With SevenNet-l3i5 (machine-learned potential), we obtain for Pb3SnSTe3 in P4/mmm (ε_biax = +1% in the (001) plane, all other strains zero) a strain energy E_s of 2.090 meV atom⁻¹ and an average in-plane normal stress (+ tensile, − compressive) of 0.994 GPa.
With revPBE, we obtain for TiN (titanium nitride) (+3% uniaxial deformation along [001], cell otherwise fixed) a DOS within ~0.2 eV of E_F of 0.424 states/eV per atom and an avg. Fermi velocity v_F of 6.998 10⁵ m/s.
With rVV10, we obtain for Hf4VN5 (hafnium vanadium nitride) in R-3m a DOS within ~0.2 eV of E_F of 0.416 states/eV per atom.
Calculations on h-BN in P63/mmc (+5.4% shear strain between [1-100] and [11-20]) with MS2 yield a computed E_g^dir of 3.938 eV. In experiments on BN (hexagonal (layered), P63/mmc), the smallest direct gap is 6.42 eV (film, 300 K, photocurrent excitation spectroscopy).
Calculations on BiPd in P63/mmc with RPBE yield a DOS within ~0.2 eV of E_F of 0.472 states/eV per atom and an avg. Fermi velocity v_F of 8.636 10⁵ m/s.
With DFT (PBEsol), we obtain for Zr4TaC5 (zirconium tantalum carbide) in I4/mmm an atomic volume of 12.3 Å^3/atom.
Calculations on a two-dimensional structure of GeSe (+1.6% in-plane uniaxial strain perpendicular to the shortest lattice vector) with DFT (PBEsol) (remark: doubtful) yield a direction-averaged hole mass m_h (harmonic mean) of 1.678 mₑ.
Calculations on KLaSn2O6 in P4/mmm (started as Cm) with r2SCAN meta-GGA yield a computed E_g^dir of 2.856 eV.